Mo3InTe3 in P63/m, -1.5% biaxial strain in the (0001) plane
functional: DFT-r2SCAN
volume: 25.6 Å³/atom

orthorhombic niobium tungsten molybdenum selenide Nb2WMoSe8 in Imm2, ε_biax = +2% in the (010) plane
functional: PBE+D3(BJ)
volume: 21.1 Å³/atom

trigonal Al3P2As in P3m1
functional: DFT-r2SCAN
volume: 21.3 Å³/atom

Pd in Fm-3m, at 20 GPa
functional: DFT (LDA)
volume: 13.2 Å³/atom
measured: Pd (Fm-3m) at ambient pressure: volume 14.75 Å³/atom (diffraction)